DFT results

Nb3Ta2C2N3 [Amm2, orthorhombic] (+2.4% biaxial strain in the (001) plane) was studied in DFT (PBEsol), where its average volume per atom equals 11 Å^3/atom.

Within DFT (PBE), Ge2Si3C3Sn2 [R3m, rhombohedral] (+1.6% biaxial strain in the (0001) plane) is found to have a (0001) out-of-plane strain of -0.487 %.

muriate of potash (KCl) was studied in SCAN, where its electron effective mass equals 0.45 m_0. Experimentally, it has an electron mass of 0.922 m_e (polaron mass, cyclotron resonance).

Within MACE-MPA-0 (machine-learned potential), TiSnO3 [Imma, orthorhombic] is found to have an average volume per atom of 12 Å^3/atom.

Within LAK, WHfN2 [P-6m2, hexagonal] is found to have a DOS within ~0.2 eV of E_F of 0.391 states/eV per atom and an average Fermi velocity of 6.230 10⁵ m/s.

TiGe [P6_3/mmc, hexagonal] (started as wurtzite) was studied in DFT (PBEsol), where its ΔH_f equals -0.2 eV per atom.

Al2LuLaO6 [P4/mmm, tetragonal] was studied in SevenNet-l3i5+D3(BJ) (machine-learned potential), where its ΔH_f equals -3.3 eV per atom.

Within r2SCAN+rVV10, B2 nickel monoaluminide is found to have a DOS within ~0.2 eV of E_F of 0.395 states/eV per atom, an average Fermi velocity of 7.628 10⁵ m/s, a free-carrier plasma energy averaged over all directions of 7.355 eV and a directionally averaged resistivity–mean free path product of 7.253 10⁻¹⁶ Ω m².

Within DFT (PBEsol), Ni2PtMn [Pmm2, orthorhombic] is found to have an average volume per atom of 12 Å^3/atom.

Within PET-OMAD-S (machine-learned potential), Pb3Si5 [Amm2, orthorhombic] is found to have a ΔH_f of 0.4 eV per atom.

lithium hexafluoroarsenate(V) (LiAsF6) [R-3, rhombohedral] was studied in DFT (PBE), where its calculated direct band gap equals 5.014 eV.

willemite-II trisilicon tetranitride was studied in TPSS, where its calculated direct band gap equals 4.265 eV. In experiments on Si3N4 (Fd-3m), the band gap is 5.05 eV.

ordered Sn0.5Ge0.5Te [Cm, monoclinic] was studied in GW (G0W0 from PBE), where its calculated direct band gap equals 0.610 eV.

Within r2SCAN+D4, rock-salt gallium mononitride is found to have a relative energy vs. the wurtzite polymorph of 453.1 meV atom⁻¹.

SnHfZn2O6 [R3, rhombohedral] (+4.5% shear strain between [0001] and [11-20]) was studied in DFT (PBE), where its electron effective mass equals 0.28 m_0.

AlB7N8 [Pmm2, orthorhombic] (at 3 GPa) was studied in PBE+D3(BJ) (remark: doubtful), where its orientationally averaged effective hole mass (harmonic average) equals 1.248 m_0.